{"compound": "trigonal InZnPTe", "space_group": "P3m1", "method": "r²SCAN+rVV10", "calculated E_gap [eV]": 0.91}
{"compound": "GaAlO3", "space_group": "R-3", "system": "no spin", "method": "r²SCAN+U", "calculated E_gap [eV]": 4.98, "measured": "GaAlO3 (alloy, R-3c): band gap 6.45 eV (film, XPS energy-loss onset)"}
{"compound": "orthorhombic TaRuO5", "space_group": "Pbam", "method": "HSE06", "calculated E_gap [eV]": 1.55}
{"compound": "WZ GaAs", "method": "r²SCAN+rVV10", "calculated E_gap [eV]": 1.04, "measured": "GaAs (phase not stated): band gap 1.43 eV (low-temperature grown)"}
{"compound": "GdSc3O6", "space_group": "Pc", "method": "r2SCAN", "calculated E_gap [eV]": 3.25}
{"compound": "monoclinic Cm2ZrO5", "space_group": "C2/c", "method": "HSE06", "calculated E_gap [eV]": 3.92}
{"compound": "triclinic MoSe4", "space_group": "P1", "method": "r²SCAN+rVV10", "calculated E_gap [eV]": 1.09}
{"compound": "orthorhombic K6OSe2", "space_group": "Cmce", "system": "start: r²SCAN", "method": "GW (G0W0 from r²SCAN)", "calculated E_gap [eV]": 2.85}
{"compound": "tetragonal In3ScSe6", "space_group": "I41/amd", "method": "r²SCAN+rVV10", "calculated E_gap [eV]": 0.66}
{"compound": "cubic BaO", "space_group": "I-43d", "method": "an optimally tuned hybrid with spin-orbit coupling", "calculated E_gap [eV]": 4.00, "measured": "BaO (Fm-3m): band gap 4.2 eV (single crystal)"}
{"compound": "ZrNb2O5", "space_group": "R-3", "method": "r2SCAN", "calculated E_gap [eV]": 0.41}
{"compound": "rhombohedral Ir3NiCa4O14", "space_group": "R-3m", "method": "HSE06", "calculated E_gap [eV]": 0.00}
{"compound": "chalcopyrite CuAlSe2", "space_group": "I-42d", "method": "HSE06", "calculated E_gap [eV]": 2.28, "measured": "band gap 2.5 eV (optical absorption and thermoreflectance)"}
{"compound": "monoclinic In2GeSe4", "space_group": "C2/m", "method": "HSE06", "calculated E_gap [eV]": 0.55}
{"compound": "Mg2Ti(CN2)N2", "space_group": "P-3m1", "method": "r²SCAN+rVV10", "calculated E_gap [eV]": 0.80}
{"compound": "hexagonal In2BaO4", "space_group": "P63/mmc", "method": "r²SCANh", "calculated E_gap [eV]": 2.14, "measured": "In2BaO4 (monoclinic, P21/c): band gap 2.8 eV (powder, diffuse reflectance)"}